First-principles data

- palladium tetrafluoride in Fdd2: HISS calculated band gap E_g 4.0 eV
- Ca4AsSe2Cl in I4/mmm: PBEsol (remark: without LO-TO splitting) highest-frequency Γ mode without LO–TO splitting 218 cm⁻¹
- RuMo2Ti in F-43m, under an applied pressure of 9 GPa: MS2 mean Fermi speed 3.378 10⁵ m/s
- Zn2CdBe2S5 in R3m, under an applied pressure of 4 GPa: r2SCAN a 3.650 Å, unit-cell parameter c 45.91 Å, volumetric mass density 3.964 g/cc, ⟨d_NN⟩ 2.185 Å, minimum first-shell coordination distance d_min of Be 2.048 Å, distance from Be to its farthest first-shell neighbor 2.195 Å
- CdZnRb2OSe2 in Cm: PBEsol volume 25 A^3/atom
- Al2Zn2Se3Te2 in P-3m1: vdW-DF3-opt2 lowest q = 0 optical phonon frequency ν_opt (minus sign if imaginary) -94.31 cm⁻¹
- Zn3RuLa2 in R-3m: PBEsol ρ(300 K) 77 μΩ cm
- MgSrS2O8 in P-3m1: PBEsol ΔH_f -2.2 eV atom⁻¹
- Ir2LaGeSi in I4mm: r2SCAN ΔH_f -1.0 eV atom⁻¹
- Ga3Ni2Ru in P4/mmm: HISS calculated band gap E_g 0.0 eV
- Sn2AsS in R-3m, [11-20] axis strained uniaxially by -2.4%: PBEsol volume 23 A^3/atom
- hafnium ditelluride in P63mc: rVV10 (remark: without LO-TO splitting) highest-frequency Γ mode without LO–TO splitting 174 cm⁻¹
- cubic cadmium sulfide in F-43m, [001] axis strained uniaxially by -2%: r2SCAN (remark: without LO-TO splitting) highest-frequency Γ mode without LO–TO splitting 231 cm⁻¹; vs experiment: CdS (F-43m): highest zone-centre phonon = 246 cm⁻¹ (film, 4.1 nm, 100 K, in situ resonant Raman)
- Co3RhO8 in R-3m: r²SCAN+D3(BJ) (remark: doubtful) volumetric mass density 5.521 g/cc, ⟨d_NN⟩ 1.874 Å, a 5.700 Å, unit-cell parameter c 13.07 Å, average distance from Co to its 6 nearest neighbors 1.868 Å, average distance from Rh to its 6 nearest neighbors 1.950 Å
- Sr5AsP7 in Cm: r²SCAN+D4 hole effective mass m_h* harmonically averaged over directions 0.688 mₑ
- ordered Mg0.25Hg0.75O in Cmcm: HLE17 calculated min. direct gap 1.143 eV
- Zn2HgMg3Te6 in P3m1: HSE06 ΔH_f -0.8 eV atom⁻¹
- GeSiO3 in R-3: LC-ωPBE+SOC calculated band gap E_g 9.3 eV
- Ca2C in Fm-3m: TASK calculated min. direct gap 0.621 eV
- Gd3Te2Se in P-3m1: r2SCAN (remark: not the ground state) ΔH_f -1.7 eV atom⁻¹
- tungsten trioxide in P-421m, (100)-plane biaxial strain: -1.5%: TM volume 14 A^3/atom; vs experiment: unstrained WO3 (P21/c): volume = 13.24 Å³/atom (diffraction)
- Li3CuCl4 in I-42m: mBEEF ΔH_f -1.7 eV atom⁻¹
- Mo2VTiO6 in R3, (0001)-plane biaxial strain: +1.2%: PET-OMat-S (machine-learned potential) volume 12 A^3/atom
- ZrGd3O in P-4m2, [001] axis strained uniaxially by -1.5%: HSE06 volume 24 A^3/atom